First-principles data

Task: estimate the r²SCAN result for SrLaCu2Ga12 in I4/mmm.
Answer: volume 18.7 Å³/atom

Q: What does HSE give for Ba3Sn2O7 in Cmmm?
A: The volume is 16.1 Å³/atom.

Q: What does DFT-LDA give for Ga2NSb in P3m1 (+4.5% shear strain between [1-100] and [0001])?
A: The τ is 0.818 GPa.

Task: estimate the r2SCAN+D3(BJ) result for beta-KrF2 (at 2 GPa).
Answer: conduction-band effective mass 0.92 m₀

Task: estimate the HSE result for Pd2PtB2 in C2.
Answer: calculated bandgap energy 0.00 eV

Task: estimate the PET-MAD-S 1.6 (machine-learned potential) result for Sc3Si in Pm-3m.
Answer: volume 19.9 Å³/atom

Task: estimate the r²SCAN result for WFeIr2 in P4/mmm.
Answer: elastic-constant Debye temperature T_D 470.8 K

Task: estimate the r²SCAN result for Fe3Pd3Mn2 in Pmmm (-0.8% biaxial strain in the (001) plane) (remark: not the ground state).
Answer: total magnetic moment per atom 2.27 Bohr magnetons per atom

Task: estimate the GGA-PBEsol result for Cs2IrF6 in Fm-3m (+1% biaxial strain in the (111) plane).
Answer: volume 20.3 Å³/atom
In experiments on unstrained Cs2IrF6 (P-3m1), the volume is 18.78 Å³/atom (296 K, diffraction).

Q: What does GGA-PBEsol give for LaOs4As12 in Im-3 (at 3 GPa)?
A: The volume is 18.0 Å³/atom.

Task: estimate the rev-vdW-DF2 result for MoSi2-type Ti2Pd in I4/mmm (+1.5% uniaxial strain along [001]).
Answer: DOS within ~0.2 eV of E_F 0.679 states/eV per atom and average Fermi velocity 3.942 10⁵ m/s

Task: estimate the HSE result for In8AlGaP6Sb4 in C2.
Answer: calculated bandgap energy 0.59 eV

Q: What does HSE give for SrCuSeF in P4/nmm (+0.75% biaxial strain in the (001) plane)?
A: The strong-absorption onset (α = 10 μm⁻¹) is 3.498 eV, the reflectivity R(λ = 589 nm) is 17.28 %, the refractive index at a wavelength of 589 nm is 2.423, the absorption index k at 589 nm is 0.000, the refractive index at a wavelength of 193 nm is 2.066 and the absorption index k at 193 nm is 1.204.

Q: What does PET-OMAD-S (machine-learned potential) give for ZrTaW in Imma (remark: without LO-TO splitting)?
A: The highest Γ-point phonon frequency is 239 cm-1.

Q: What does rMS-RPBEl give for VNiBi in P6_3/mmc (remark: not the ground state)?
A: The DOS within ~0.4 eV of E_F is 0.865 states/eV per atom, the degree of spin polarisation around E_F is 13.73 % and the largest atomic spin magnetic moment is 1.719 μ_B.

Task: estimate the HSE12 result for Zr2ZnAl in Pmmm.
Answer: calculated bandgap energy 0.00 eV

Task: estimate the Tersoff (force field) result for Si in Ia-3 (remark: without LO-TO splitting).
Answer: highest Γ-point phonon frequency 516 cm-1
As measured, Si (diamond cubic, Fd-3m) has a highest zone-centre phonon of 520 cm⁻¹ (single crystal, micro-Raman).

Q: What does GGA-PBEsol give for nickeline (NiAs) (+0.75% biaxial strain in the (0001) plane)?
A: The DOS within ~0.2 eV of E_F is 0.592 states/eV per atom, the average Fermi velocity is 5.326 10⁵ m/s, the strain energy is 1.119 meV atom⁻¹ and the average in-plane normal stress (+ tensile, − compressive) is 1.760 GPa.

Task: estimate the LDA (VWN) result for YUBi2 in P4/mmm.
Answer: DOS within ~0.2 eV of E_F 2.614 states/eV per atom, average Fermi velocity 0.826 10⁵ m/s, degree of spin polarisation around E_F 90.01 % and largest atomic spin magnetic moment 2.340 μ_B

Q: What does MS0 give for FeNb2S6 in Cm (-0.8% uniaxial strain along [010]) (remark: doubtful)?
A: The hole effective mass m_h* harmonically averaged over directions is 1.823 m₀.

Q: What does SCC-DFTB (tight binding) give for 4H-Ag (-3% uniaxial strain along [0001], other dimensions held)?
A: The DOS within ~0.2 eV of E_F is 0.338 states/eV per atom and the average Fermi velocity is 11.49 10⁵ m/s.

Q: What does r²SCAN give for Nb2Co4Si3 in P-3m1?
A: The DOS within ~0.2 eV of E_F is 0.769 states/eV per atom.

Task: estimate the GGA-PBEsol result for Rb3ReO4 in Imm2 (remark: doubtful).
Answer: refractive index at a wavelength of 193 nm 1.482 and absorption index k at 193 nm 0.574

Q: What does GGA-PBEsol give for Cs2CdZnF6 in P4/mmm (P4/mmm order with 67% unlike pairs)?
A: The calculated bandgap energy is 3.23 eV.

Q: What does r²SCAN give for NiSnN2 in I-42d?
A: The DOS within ~0.2 eV of E_F is 0.638 states/eV per atom.

Task: estimate the PBEsol+D3(BJ) result for CuSnZn2O4 in P2/m.
Answer: calculated bandgap energy 0.00 eV

Task: estimate the r²SCAN result for TlInS in C2/m.
Answer: crystallographic density D_x 6.838 g cm⁻³, ⟨d_NN⟩ 2.746 Å, a 13.15 Å, cell parameter along the b axis 4.006 Å, length of lattice vector c 7.465 Å and conventional unit cell angle β 119.8 deg

Task: estimate the PBEsol+DMFT result for TaNiAgAl in F-43m.
Answer: maximum PM-phase persistent d-shell moment 0.054 μ_B, largest instantaneous d-shell moment m_inst 1.045 μ_B and quasiparticle mass enhancement 1.122

Q: What does r²SCAN give for LiCdInSe3 in Cm (+1% biaxial strain in the (010) plane)?
A: The volume is 27.4 Å³/atom.

Q: What does r²SCAN give for Pd3Ge in I4/mcm (at 9 GPa) (remark: doubtful: the average over energy may be far from the value at the Fermi level itself, and can even change the other way)?
A: The DOS within ~0.4 eV of E_F is 0.286 states/eV per atom.

Q: What does CAM-B3LYP give for Ag2CdGeSSe3 in Cm?
A: The calculated lowest direct band-gap energy E_dir is 3.495 eV.

Q: What does r²SCAN give for TiMo4Ge3 in I4/mmm?
A: The crystallographic density D_x is 8.866 g cm⁻³, the ⟨d_NN⟩ is 2.644 Å, the a is 4.555 Å, the length of lattice vector c is 11.73 Å and the mean Mo-site bond distance (CN = 8) is 2.694 Å.